{"formula": "trigonal V3Mn2C4", "sg": "P-3m1, no. 164", "xc": "r²SCAN", "largest local moment [μ_B]": 2.18, "μ0M [T]": 0.60, "abs((N_↑ − N_↓)/(N_↑ + N_↓)) at EF [%]": 25, "energy gain of the FM state over the most stable alternative spin configuration [meV per magnetic atom]": 40}
{"formula": "triclinic Cu2RuO6", "sg": "P1, no. 1", "xc": "r²SCAN", "largest local moment [μ_B]": 1.02, "μ0M [T]": 0.00, "abs((N_↑ − N_↓)/(N_↑ + N_↓)) at EF [%]": 6}
{"formula": "cubic YNbF6", "sg": "Fm-3m, no. 225", "xc": "r²SCAN", "largest local moment [μ_B]": 1.02, "μ0M [T]": 0.00, "energy gain of the FM state over the most stable alternative spin configuration [meV per magnetic atom]": -2}
{"formula": "monoclinic Ca3MoO5", "sg": "C2/m, no. 12", "xc": "r²SCAN", "largest local moment [μ_B]": 0.47, "μ0M [T]": 0.00, "energy gain of the FM state over the most stable alternative spin configuration [meV per magnetic atom]": -5}
{"formula": "tetragonal Cu2TaNiS4", "sg": "P-42m, no. 111", "xc": "r2SCAN+rVV10", "remark": "the magnetic order is undecided", "largest local moment [μ_B]": 0.81, "μ0M [T]": 0.07, "abs((N_↑ − N_↓)/(N_↑ + N_↓)) at EF [%]": 100, "energy gain of the FM state over the most stable alternative spin configuration [meV per magnetic atom]": 1}
{"formula": "Mg2VSe4F", "sg": "P21/m", "xc": "r2SCAN+rVV10", "remark": "the magnetic order is undecided", "largest local moment [μ_B]": 1.83, "μ0M [T]": 0.00, "abs((N_↑ − N_↓)/(N_↑ + N_↓)) at EF [%]": 0.00, "energy gain of the FM state over the most stable alternative spin configuration [meV per magnetic atom]": -1}
{"formula": "monoclinic Zn3MnVN4", "sg": "Cm, no. 8", "xc": "r²SCAN", "largest local moment [μ_B]": 3.65, "μ0M [T]": 0.00, "abs((N_↑ − N_↓)/(N_↑ + N_↓)) at EF [%]": 0.00, "energy gain of the FM state over the most stable alternative spin configuration [meV per magnetic atom]": -132}
{"formula": "monoclinic Ti2RuO", "sg": "C2/m, no. 12", "xc": "r²SCAN", "largest local moment [μ_B]": 0.36, "μ0M [T]": 0.00, "abs((N_↑ − N_↓)/(N_↑ + N_↓)) at EF [%]": 0.00, "energy gain of the FM state over the most stable alternative spin configuration [meV per magnetic atom]": -6}
{"formula": "orthorhombic Sc6MnNi", "sg": "Pmc21, no. 26", "xc": "r²SCAN", "largest local moment [μ_B]": 3.59, "μ0M [T]": 0.00, "abs((N_↑ − N_↓)/(N_↑ + N_↓)) at EF [%]": 0.00, "energy gain of the FM state over the most stable alternative spin configuration [meV per magnetic atom]": -11}
{"formula": "Mn2NiGa", "sg": "I4/mmm", "xc": "r²SCAN", "remark": "the magnetic order is undecided", "largest local moment [μ_B]": 3.59, "μ0M [T]": 0.00, "abs((N_↑ − N_↓)/(N_↑ + N_↓)) at EF [%]": 0.00, "energy gain of the FM state over the most stable alternative spin configuration [meV per magnetic atom]": -1}
{"formula": "Ba2La4CuPtO10", "sg": "Cmmm", "xc": "r2SCAN+U", "remark": "the magnetic order is undecided", "largest local moment [μ_B]": 0.63, "μ0M [T]": 0.04, "energy gain of the FM state over the most stable alternative spin configuration [meV per magnetic atom]": 0.0}
{"formula": "triclinic LaRuSiO5", "sg": "P-1, no. 2", "xc": "HSE", "largest local moment [μ_B]": 1.16, "μ0M [T]": 0.00, "energy gain of the FM state over the most stable alternative spin configuration [meV per magnetic atom]": -2}
{"formula": "rhombohedral Cr2S3", "sg": "R-3c, no. 167", "experiment": "Cr2S3 (β, R-3): ordered moment 1.36 μB (for Cr, 4.2 K, Cr II site)", "xc": "r2SCAN+rVV10", "largest local moment [μ_B]": 2.77, "μ0M [T]": 0.83, "energy gain of the FM state over the most stable alternative spin configuration [meV per magnetic atom]": 20.9}
{"formula": "tetragonal TaMoCrC", "sg": "P4mm, no. 99", "xc": "r²SCAN", "largest local moment [μ_B]": 2.91, "μ0M [T]": 0.00, "abs((N_↑ − N_↓)/(N_↑ + N_↓)) at EF [%]": 0.00, "energy gain of the FM state over the most stable alternative spin configuration [meV per magnetic atom]": -328}
{"formula": "MnInO3", "sg": "R3m", "experiment": "MnInO3 (hexagonal manganite, P63cm): ordered moment 3.25 μB (for Mn, 1.5 K, neutron powder diffraction)", "xc": "r²SCAN", "remark": "the magnetic order is undecided", "largest local moment [μ_B]": 3.12, "μ0M [T]": 0.00}
{"formula": "orthorhombic RbFeO2", "sg": "Pna21, no. 33", "experiment": "RbFeO2 (Pbca): ordered moment 3.925 μB (for Fe, neutron powder diffraction)", "xc": "r2SCAN+U", "largest local moment [μ_B]": 3.67, "μ0M [T]": 0.00, "energy gain of the FM state over the most stable alternative spin configuration [meV per magnetic atom]": -333}
{"formula": "monoclinic Co2CuGe3", "sg": "P21/c, no. 14", "xc": "r²SCAN", "largest local moment [μ_B]": 0.99, "μ0M [T]": 0.00, "abs((N_↑ − N_↓)/(N_↑ + N_↓)) at EF [%]": 0.00}
{"formula": "rhombohedral ZrNbMn4", "sg": "R3m, no. 160", "xc": "r2SCAN+rVV10", "largest local moment [μ_B]": 3.08, "μ0M [T]": 0.57, "abs((N_↑ − N_↓)/(N_↑ + N_↓)) at EF [%]": 24}
{"formula": "PdTiO2", "sg": "Pm", "xc": "r2SCAN+U+rVV10", "remark": "the magnetic order is undecided", "largest local moment [μ_B]": 0.44, "μ0M [T]": 0.08, "abs((N_↑ − N_↓)/(N_↑ + N_↓)) at EF [%]": 41, "energy gain of the FM state over the most stable alternative spin configuration [meV per magnetic atom]": 0.0}
{"formula": "tetragonal La3Zr5Ta2", "sg": "P4/mmm, no. 123", "xc": "r²SCAN", "largest local moment [μ_B]": 0.20, "μ0M [T]": 0.00, "abs((N_↑ − N_↓)/(N_↑ + N_↓)) at EF [%]": 0.00, "energy gain of the FM state over the most stable alternative spin configuration [meV per magnetic atom]": -16}
{"formula": "cubic HgW4O12", "sg": "Im-3m, no. 229", "xc": "r²SCAN", "largest local moment [μ_B]": 0.08, "μ0M [T]": 0.01, "abs((N_↑ − N_↓)/(N_↑ + N_↓)) at EF [%]": 3}
{"formula": "triclinic SrCaFe(PO4)2", "sg": "P-1, no. 2", "xc": "r2SCAN+U", "largest local moment [μ_B]": 3.38, "μ0M [T]": 0.00, "energy gain of the FM state over the most stable alternative spin configuration [meV per magnetic atom]": -2}
{"formula": "tetragonal CaMnHf2Se6", "sg": "I41/amd, no. 141", "xc": "r²SCAN", "largest local moment [μ_B]": 4.30, "μ0M [T]": 0.00, "energy gain of the FM state over the most stable alternative spin configuration [meV per magnetic atom]": -4}
{"formula": "MnFe6Al3", "sg": "P21/m", "xc": "r²SCAN", "largest local moment [μ_B]": 3.26, "μ0M [T]": 1.65, "abs((N_↑ − N_↓)/(N_↑ + N_↓)) at EF [%]": 21, "energy gain of the FM state over the most stable alternative spin configuration [meV per magnetic atom]": 26}
{"formula": "Cr2Zn", "sg": "Cmme", "xc": "r²SCAN", "largest local moment [μ_B]": 2.79, "μ0M [T]": 0.00, "abs((N_↑ − N_↓)/(N_↑ + N_↓)) at EF [%]": 0.00}
{"formula": "tetragonal FeAlGe2", "sg": "P4/nmm, no. 129", "xc": "r²SCAN", "largest local moment [μ_B]": 1.31, "μ0M [T]": 0.00, "abs((N_↑ − N_↓)/(N_↑ + N_↓)) at EF [%]": 0.00, "energy gain of the FM state over the most stable alternative spin configuration [meV per magnetic atom]": -117}
{"formula": "tetragonal AlNb4O10", "sg": "P42/mnm, no. 136", "xc": "r²SCAN", "remark": "the magnetic order is undecided", "largest local moment [μ_B]": 0.21, "μ0M [T]": 0.07, "abs((N_↑ − N_↓)/(N_↑ + N_↓)) at EF [%]": 86, "energy gain of the FM state over the most stable alternative spin configuration [meV per magnetic atom]": 0.0}
{"formula": "NbFe2", "sg": "Fd-3m", "xc": "r2SCAN+rVV10", "largest local moment [μ_B]": 2.47, "μ0M [T]": 1.27, "abs((N_↑ − N_↓)/(N_↑ + N_↓)) at EF [%]": 46, "energy gain of the FM state over the most stable alternative spin configuration [meV per magnetic atom]": 16}
{"formula": "orthorhombic BaLa5Ga3", "sg": "Pmc21, no. 26", "xc": "r²SCAN", "remark": "the magnetic order is undecided", "largest local moment [μ_B]": 0.25, "μ0M [T]": 0.08, "abs((N_↑ − N_↓)/(N_↑ + N_↓)) at EF [%]": 61, "energy gain of the FM state over the most stable alternative spin configuration [meV per magnetic atom]": 0.0}
{"formula": "La2PtGe2", "sg": "I41md", "xc": "r²SCAN", "largest local moment [μ_B]": 0.09, "μ0M [T]": 0.02, "abs((N_↑ − N_↓)/(N_↑ + N_↓)) at EF [%]": 10}
{"formula": "trigonal Au2RuMoO6", "sg": "P3, no. 143", "xc": "r²SCAN", "remark": "the magnetic order is undecided", "largest local moment [μ_B]": 1.31, "μ0M [T]": 0.07, "abs((N_↑ − N_↓)/(N_↑ + N_↓)) at EF [%]": 31}
{"formula": "antiperovskite FeCo3N", "xc": "r²SCAN", "largest local moment [μ_B]": 3.29, "μ0M [T]": 1.81, "abs((N_↑ − N_↓)/(N_↑ + N_↓)) at EF [%]": 80, "energy gain of the FM state over the most stable alternative spin configuration [meV per magnetic atom]": 103}